Computed values

19H-carborundum (#156), (10-10) plane strained biaxially by +1% | PET-OMat-S+D3(BJ) (machine-learned potential) | volume 10 Å³/atom [measured: unstrained SiC (P3m1): volume = 10.34 Å³/atom (diffraction)]
vanadium(IV) oxide (VO2) (#14) | DFT-PBE | magnetic moment 0.3 μB/atom
copper scandium oxide (CuScO2) (#187) | SevenNet-0 (machine-learned potential) | volume 13 Å³/atom [measured: CuScO2 (P63/mmc): volume = 12.79 Å³/atom (250 K, diffraction)]
Cu3Pd5 (#139) | DFT-PBE | density 10.58 g/cm³ | mean distance to the nearest neighbour 2.706 Å | lattice constant a 5.480 Å | lattice constant c 7.558 Å | mean distance from the Pd site to its 12 nearest neighbours 2.717 Å
CuPt-type AlInP2, (0001) plane strained biaxially by -4.5% | HSE06@PBE | calculated band gap 1.5 eV [measured: Al0.5In0.5P (alloy, F-43m): smallest direct gap = 2.69 eV (film, 5 K)]
AuCu3-type Ga3Sc | DFT-PBE | volume 18 Å³/atom [measured: volume = 17.17 Å³/atom (diffraction)]
Ga4PbSn3 (#121) | r2SCAN+SOC (remark: doubtful: it includes the strain energy of another functional's geometry) | formation energy 0.2 eV/atom
Al3Ga3PSb5 (#156) | PET-MAD-S 1.6 (machine-learned potential) | volume 28 Å³/atom
Al2SeS (P-6m2) | DFT (LDA) (remark: without LO-TO splitting) | highest zone-center phonon 487 cm-1
Ba2NaRuO6 (Fm-3m) | DFT-PBEsol | volume 14 Å³/atom
Ba2Co4O8Y (#65) | MACE-MPA-0 (machine-learned potential) | volume 14 Å³/atom
iron platinum (FePt) (#187) | DFT (r2SCAN) | density of states within about 0.2 eV of the Fermi level 0.818 states/eV per atom | mean Fermi velocity 3.940 10⁵ m/s | spin polarisation near the Fermi level -60.76 % | largest spin moment on one atom 3.052 μB [measured: FePt (P4/mmm): ordered moment = 2.8 μB (for Fe)]
GeSSe (#156) | DFT (LDA) | shear modulus (Hill average) 20.76 GPa | Young's modulus (Hill average) 53.43 GPa | elastic constant C11 128.6 GPa | elastic constant C12 53.19 GPa | elastic constant C13 20.36 GPa | elastic constant C33 32.20 GPa
ruthenium diselenide (RuSe2) (#58) | PBE0@PBE | calculated band gap 1.9 eV [measured: RuSe2 (Pa-3): optical gap = 1.0 eV (298 K)]
Au5Sr (#191) | DFT-PBEsol (remark: doubtful) | density of states within about 0.2 eV of the Fermi level 0.385 states/eV per atom
PbSSeZn (#156) | MACE-MPA-0 (machine-learned potential) | lowest optical phonon at the zone centre (negative if imaginary) 26.36 cm⁻¹
PdRuSn8 (#120) | SevenNet-0 (machine-learned potential) (remark: without LO-TO splitting) | highest zone-center phonon 152 cm-1
Bi2ScAlO6 (R3) | RPBE | calculated smallest direct gap 3.055 eV
Zn2Sc2O5 (P63/mmc), -0.75% biaxial strain in the (11-20) plane | DFT-PBE | calculated smallest direct gap 2.463 eV
Co2GeSi (#31) | DFT-PBE | formation energy -0.4 eV/atom
BaTiO3 (I4/m), +1% biaxial strain in the (001) plane | DFT-PBE (remark: doubtful) | hole mass (harmonic mean over directions) 2.754 m_e
TaW2 (I4/mmm) | EAM (force field) | shear modulus (Hill average) 120.5 GPa | Young's modulus (Hill average) 313.6 GPa | elastic constant C11 402.4 GPa | elastic constant C12 192.7 GPa | elastic constant C13 193.2 GPa | elastic constant C33 400.8 GPa
chromium(III) oxide chloride (CrOCl) (#13) | hybrid DFT (HSE06) | calculated band gap 4.2 eV [measured: CrOCl (Pmmn): band gap = 2.8 eV (bulk)]
In2NAs (P-4m2) | DFT (r2SCAN) | calculated band gap 0.0 eV